First-principles data

Compound, Method, Remark, Result, experiment
L11 NiCu, PBE, doubtful, density of states within about 0.2 eV of the Fermi level 0.840 states/eV per atom; spin polarisation near the Fermi level -27.19 %, -
CsCl-type CoTi, EAM (force field), -, bulk modulus 129 GPa, bulk modulus 154 GPa